{"formula": "In2B3Sb5", "sg": "Fmm2", "case": "at 0.5 GPa", "xc": "DFT-LDA", "volume [Å³/atom]": 22.7}
{"formula": "Au3Pb", "sg": "Pmmn", "xc": "GGA-PBE", "remark": "doubtful: it relaxed to a cell whose proportions differ from the given one's by over 8%", "volume [Å³/atom]": 21.6}
{"formula": "η-Zr4Ru2N", "xc": "PET-OMat-S+D3(BJ) (machine-learned potential)", "volume [Å³/atom]": 16.5}
{"formula": "klockmannite CuSe", "xc": "GGA-PBEsol", "volume [Å³/atom]": 19.5, "measured": "volume = 19.31 Å³/atom (diffraction)"}
{"formula": "InGaPAs", "sg": "P-4m2", "xc": "GGA-PBE", "volume [Å³/atom]": 25.0}
{"formula": "RuCo2Ni2Si10", "sg": "I4mm", "xc": "GFN1-xTB (tight binding)", "remark": "doubtful: it relaxed to a cell whose proportions differ from the given one's by over 8%", "volume [Å³/atom]": 14.8}
{"formula": "Co4Pd", "sg": "Cmcm", "case": "+3% uniaxial strain along [100]", "xc": "GGA-PBE", "volume [Å³/atom]": 12.0}
{"formula": "MgZn2-type ZrRe2", "xc": "PET-MAD-S 1.6 (machine-learned potential)", "volume [Å³/atom]": 17.5}